First-principles data

Within r2SCAN, hexagonal calcium nitride Ca3N2 (space group P6_3/mmc) is found to have a volume per atom of 19 A^3/atom. MgLa2Y (space group P4mm) (+0.8% biaxial strain in the (001) plane) was studied in WC, where its near-Fermi-level density of states (DOS, window half-width ≈ 0.2 eV) equals 1.350 states/eV per atom and its Fermi velocity averaged over the Fermi surface equals 2.724 10⁵ m/s. hexagonal hafnium silicide Hf3Si5 (space group P-62m) was studied in LAK, where its volume per atom equals 16 A^3/atom. orthorhombic ScLuTe2BrCl (space group Pmm2) (+1.5% biaxial strain in the (001) plane) was studied in rVV10, where its calculated band gap Eg equals 0.6 eV. Within r2SCAN, orthorhombic AlIn4P4As (space group Imm2) is found to have a CBM effective mass of 0.09 m0. cinnabar CdTe (space group P3121) was studied in PBEsol, where its volume per atom equals 30 A^3/atom. When CdTe (F-43m) is measured, the volume is 34.01 Å³/atom (diffraction). MgTe (space group F-43m) (+0.8% uniaxial strain along [001]) was studied in PBEsol, where its volume per atom equals 33 A^3/atom. Experiment gives unstrained MgTe (P63mc) a volume of 32.42 Å³/atom (diffraction). Within LDA, Sr2ScTaO6 (space group I4/m) (remark: doubtful: it includes the strain energy of another functional's geometry) is found to have an E_form of -3.6 eV/atom.